double perovskite WCoBa$_2$O$_6$ by PBE → calculated band-gap energy 0.1 eV [experiment: optical gap 2.6 eV (single crystal, surface photovoltage at room temperature)]
RbNiO (Cmcm) by r2SCAN → calculated band-gap energy 0.4 eV